{"formula": "AgNb2Se4", "sg": "Cmce", "xc": "HSE", "calculated least direct gap [eV]": 0.47}
{"formula": "half-Heusler FeZrTe", "xc": "HSE", "calculated least direct gap [eV]": 2.57, "calculated band gap with spin-orbit coupling [eV]": 1.78}
{"formula": "arsenolite (As4O6)", "sg": "Fd-3m", "observed": "band gap = 4.0 eV (senarmontite type)", "xc": "HSE", "calculated least direct gap [eV]": 5.47}
{"formula": "LiBiMg4Te3", "sg": "No. 160", "xc": "HSE", "calculated least direct gap [eV]": 2.15, "calculated band gap with spin-orbit coupling [eV]": 1.68}
{"formula": "T12-elemental silicon", "observed": "Si (Fd-3m): smallest direct gap = 3.5 eV (298 K, at zone centre)", "xc": "HSE", "calculated least direct gap [eV]": 2.27}
{"formula": "Bi2Se3", "sg": "P321", "observed": "Bi2Se3 (tetradymite, R-3m): band gap = 0.27 eV (298 K)", "xc": "HSE", "calculated least direct gap [eV]": 0.91}
{"formula": "Th3Au4Sn4", "sg": "I-42m", "xc": "HSE", "calculated least direct gap [eV]": 0.75, "calculated band gap with spin-orbit coupling [eV]": 0.30}
{"formula": "BaCuB2O5", "sg": "No. 5", "xc": "HSE", "calculated least direct gap [eV]": 4.27}
{"formula": "Fe(SCN)2", "sg": "C2/m", "xc": "HSE", "calculated least direct gap [eV]": 2.97}
{"formula": "Cs2ZnGeTe4", "sg": "No. 121", "xc": "r2SCAN+rVV10", "calculated least direct gap [eV]": 1.34}
{"formula": "AuInS2", "sg": "No. 84", "xc": "HSE06+D3", "calculated least direct gap [eV]": 4.03, "calculated band gap with spin-orbit coupling [eV]": 3.60, "density [g/cm³]": 5.85, "energy above competing phases [meV/atom]": 126}
{"formula": "Nd2O2(CN2)", "sg": "P-3m1", "xc": "HSE", "remark": "4f levels left out", "calculated least direct gap [eV]": 4.98}
{"formula": "ZnGeTe2", "sg": "No. 156", "xc": "HSE", "calculated least direct gap [eV]": 1.57}
{"formula": "Na2ZnGeO4", "sg": "Pna21", "xc": "HSE", "calculated least direct gap [eV]": 4.53}
{"formula": "KIn2VN4", "sg": "No. 152", "xc": "HSE", "calculated least direct gap [eV]": 2.66}
{"formula": "B3AsP2", "sg": "No. 36", "xc": "HSE06+D3", "calculated least direct gap [eV]": 1.66, "density [g/cm³]": 3.95}
{"formula": "Ba3Ti3O6(BO3)2", "sg": "No. 189", "xc": "r2SCANh", "calculated least direct gap [eV]": 3.91, "density [g/cm³]": 5.03, "energy above competing phases [meV/atom]": 13}
{"formula": "KLiTlMgSbSe4", "sg": "No. 160", "xc": "HSE", "calculated least direct gap [eV]": 1.08}
{"formula": "Rb2TlPt3Ir3B7N7Te12", "sg": "No. 143", "xc": "HSE", "calculated least direct gap [eV]": 0.54}
{"formula": "layered lithium niobite", "xc": "HSE", "calculated least direct gap [eV]": 2.40}
{"formula": "BaLa2ZnTeSe4", "sg": "No. 140", "xc": "HSE", "calculated least direct gap [eV]": 1.24}
{"formula": "zinc blende mercury(II) sulfide", "observed": "density = 7.73 g/cm³ (cubic, black, 293 K); HgS (F-43m): optical gap = 0.54 eV (film, absorption edge from transmission and reflection)", "xc": "HSEsol", "calculated least direct gap [eV]": 0.30, "density [g/cm³]": 7.73, "energy above competing phases [meV/atom]": -180}
{"formula": "Li4Ca2MgSi2N6", "sg": "No. 12", "xc": "HSEsol", "calculated least direct gap [eV]": 4.57, "density [g/cm³]": 2.89, "energy above competing phases [meV/atom]": -14}
{"formula": "monoclinic hafnium molybdate", "sg": "No. 15", "xc": "HSE", "calculated least direct gap [eV]": 4.55, "density [g/cm³]": 5.79, "energy above competing phases [meV/atom]": 44}
{"formula": "Mg2SnGeN4", "sg": "No. 7", "xc": "HSE", "calculated least direct gap [eV]": 3.10, "calculated band gap with spin-orbit coupling [eV]": 3.10, "density [g/cm³]": 4.82, "energy above competing phases [meV/atom]": 6}
{"formula": "TiSi2O6", "sg": "No. 43", "xc": "HSE", "calculated least direct gap [eV]": 6.33, "density [g/cm³]": 2.07, "energy above competing phases [meV/atom]": 35}
{"formula": "Sc3InO6", "sg": "No. 148", "xc": "HSE", "calculated least direct gap [eV]": 5.86, "density [g/cm³]": 4.69, "energy above competing phases [meV/atom]": 58}
{"formula": "NaLiBiSbSe4", "sg": "No. 10", "xc": "HSE", "calculated least direct gap [eV]": 1.45}
{"formula": "TlPt2Se3", "sg": "No. 164", "xc": "HSE", "calculated least direct gap [eV]": 1.12, "calculated band gap with spin-orbit coupling [eV]": 0.92}
{"formula": "BaHfV2O8", "sg": "No. 12", "xc": "HSE", "calculated least direct gap [eV]": 4.74, "calculated band gap with spin-orbit coupling [eV]": 4.67}
{"formula": "ZnAl2P2S", "sg": "P3m1", "xc": "HSE", "calculated least direct gap [eV]": 3.20}
{"formula": "Cs2LiCuTe2", "sg": "P-4m2", "xc": "HSE06+D3", "calculated least direct gap [eV]": 2.00, "calculated band gap with spin-orbit coupling [eV]": 1.66, "density [g/cm³]": 5.40, "energy above competing phases [meV/atom]": 26}